DFT results

- Sn2CaSe4F2 [R-3m]: r2SCAN meta-GGA formation enthalpy -1.66 eV per atom
- Sn2Y [Cmcm]: r2SCAN meta-GGA formation enthalpy -0.64 eV per atom; vs measured: formation enthalpy = -194.5 kJ/mol (direct isoperibol calorimetry)
- ScBe2SmS5 [Cm]: r2SCAN+rVV10 formation enthalpy -1.81 eV per atom
- NiTaO4 [I41md]: r2SCAN+U formation enthalpy -2.21 eV per atom
- iron(III) tantalate [P2/c]: r2SCAN+U+rVV10 formation enthalpy -2.52 eV per atom
- VRu2O4F2 [Pc]: r2SCAN+U formation enthalpy -1.86 eV per atom
- NbZrBaSe5 [P-1]: r2SCAN meta-GGA formation enthalpy -1.56 eV per atom
- MnNb3C [Cmcm]: r2SCAN meta-GGA formation enthalpy -0.29 eV per atom
- CuCo4C4 [P-3m1]: r2SCAN meta-GGA formation enthalpy 0.03 eV per atom
- Rh5V3Ba [Pnma]: r2SCAN meta-GGA formation enthalpy -0.20 eV per atom
- Al4HfGeSb [Pmm2]: r2SCAN meta-GGA formation enthalpy -0.13 eV per atom
- HgCuO2 [P2_1/c]: r2SCAN+rVV10 formation enthalpy -0.59 eV per atom
- CrAgIn8 [P4/nmm]: r2SCAN meta-GGA formation enthalpy 0.02 eV per atom
- Al4ZnFeMn9B10 [Amm2]: GGA-PBEsol formation enthalpy -0.46 eV per atom
- Mg2Cr5C3 [P21/m]: r2SCAN meta-GGA formation enthalpy 0.06 eV per atom
- Y2Ni2O5 [Pnma]: r2SCAN+U formation enthalpy -2.64 eV per atom
- LaBi3O6 [Ia-3]: r2SCAN+rVV10 formation enthalpy -1.87 eV per atom
- Fe5Co3 [P4/mbm]: r2SCAN meta-GGA formation enthalpy -0.18 eV per atom
- PtK2O4 [I4/mmm]: r2SCAN meta-GGA formation enthalpy -0.89 eV per atom
- Sc4CS3 [P2/c]: r2SCAN meta-GGA formation enthalpy -1.87 eV per atom
- Mn2VTi3C [Fd-3m], spin-unpolarized: r2SCAN meta-GGA formation enthalpy -0.28 eV per atom
- tungsten diboride [Cmcm]: GGA-PBEsol formation enthalpy -0.07 eV per atom
- T2-Al2MgC2: r2SCAN+rVV10 formation enthalpy -0.20 eV per atom
- AuCa4Sb3 [Fdd2]: r2SCAN meta-GGA formation enthalpy -1.06 eV per atom